Crystal; Symmetry; System; Method; Remark; Result; measured
Mo6Co7; R-3m; -; SevenNet-l3i5 (machine-learned potential); -; volume 12.8 Å³/atom; volume 12.90 Å³/atom (diffraction)
rubidium manganese antimonide RbMnSb; P4/nmm, no. 129; -; DFT (PBEsol); -; volume 29.6 Å³/atom; volume 31.60 Å³/atom (diffraction)
antifluorite Li2O; -; biaxial ε∥ = +2.4%, (001) plane; DFT (PBE); -; volume 8.6 Å³/atom; unstrained Li2O (Fm-3m): volume 8.26 Å³/atom (diffraction)
Cs2Rb2PCl; R-3m, no. 166; -; PET-OMat-S (machine-learned potential); without LO-TO splitting; top optical phonon 176 cm-1; -
orthorhombic ScLaO3; -; biaxial ε∥ = -2.4%, (001) plane; DFT (PBE); -; calculated smallest direct gap 3.882 eV; unstrained ScLaO3 (Pnma): band gap 6.0 eV (onset of optical conductivity)
α-Rh2O3; -; biaxial ε∥ = +1%, (0001) plane; r2SCAN+D3(BJ); -; volume 10.6 Å³/atom; -
WTaSSe3; Pm, no. 6; uniaxial strain ε = +3% along [100]; r2SCAN+D3(BJ); -; "density of states within about 0.4 eV of the Fermi level 0.297 states/eV per atom; energy relative to the unstrained cell 10.02 meV/atom; uniaxial stress, positive in tension 5.219 GPa"; -
titanium oxide TiO2; P3121, no. 152; biaxial ε∥ = +3.6%, (0001) plane; DFT (PBEsol); -; "lattice constant a 5.918 Å; lattice constant c 5.967 Å; density 2.199 g/cm³; mean distance to the nearest neighbour 1.818 Å; shortest distance from Ti to its first shell of neighbours 1.818 Å; longest distance from Ti to its first shell of neighbours 1.818 Å"; unstrained TiO2 (rutile, P42/mnm): density 4.2 g/cm³ (specific gravity)
indium gallium aluminum oxide In2GaAlO6; P-6m2, no. 187; -; DFT-LDA; -; hole mass (harmonic mean over directions) 1.835 m_e; -
lead mercury sulfide PbHg3S4; R3m, no. 160; -; DFT (r2SCAN); -; calculated smallest direct gap 0.558 eV; -
MnCoAgSn; F-43m; +0.8% uniaxial strain along [111]; SevenNet-l3i5 (machine-learned potential); -; "energy relative to the unstrained cell 0.295 meV/atom; uniaxial stress, positive in tension 0.755 GPa"; -
lithium bismuth niobium oxide Li2BiNbO6; R3, no. 146; biaxial ε∥ = -1.5%, (0001) plane; MACE-MPA-0 (machine-learned potential); -; "energy relative to the unstrained cell 3.182 meV/atom; mean in-plane stress, positive in tension -2.987 GPa"; -
intermetallic CoAl3; P4/mmm, no. 123; uniaxial strain ε = +2.4% along [100]; DFT (r2SCAN); -; volume 13.9 Å³/atom; -
chromium iron arsenide Cr2FeAs12; P21/c, no. 14; -; DFT (PBE); -; largest spin moment on one atom 2.190 μB; -
PbHfSe2Te2; -; freestanding sheet, fixed HfSnSe2Te2 cell; DFT-LDA; -; density of states within about 0.2 eV of the Fermi level 0.401 states/eV per atom; -
ScInO3; C2/m; on the lattice of ScGaO3; RPBE; -; calculated band gap 2.62 eV; -
Li2TaNbO6; R-3; -; DFT (PBEsol); -; energy of formation -2.70 eV/atom; -
hafnium tin oxide Hf3SnO8; Pmmm, no. 47; -; PET-OMAD-S (machine-learned potential); -; volume 10.7 Å³/atom; -
calcium copper gallium phosphide CaCuGaP2; I-4m2, no. 119; -; PET-OMat-S (machine-learned potential); -; "shear modulus (Hill average) 16.66 GPa; Young's modulus (Hill average) 45.92 GPa; elastic constant C11 150.6 GPa; elastic constant C12 25.32 GPa; elastic constant C13 27.52 GPa; elastic constant C33 108.9 GPa"; -
L10 ZnPd; P4/mmm, no. 123; uniaxial strain ε = +1.6% along [001]; DFT (PBEsol); -; lowest optical phonon at the zone centre (negative if imaginary) 173.8 cm⁻¹; -
intermetallic Ba2RuMnBi4; I-4m2, no. 119; -; AM05; doubtful; density of states within about 0.2 eV of the Fermi level 1.119 states/eV per atom; -
Mg4ZnO5; I4/m; +2% biaxial strain in the (001) plane, other dimensions held; PET-OMAD-S (machine-learned potential); -; "energy relative to the unstrained cell 8.385 meV/atom; mean in-plane stress, positive in tension 6.611 GPa"; -
LaZn2; Imma; +0.8% biaxial strain in the (001) plane; DFT (r2SCAN); -; "longest distance from La to its first shell of neighbours 3.904 Å; strain normal to the (001) plane -1.119 %"; -
ordered NiSe0.25Te0.75; P-3m1, no. 164; ordered P-3m1 structure with 50% unlike-atom pairs; AM05; doubtful: the average over energy may be far from the value at the Fermi level itself, and can even change the other way; density of states within about 0.4 eV of the Fermi level 0.674 states/eV per atom; -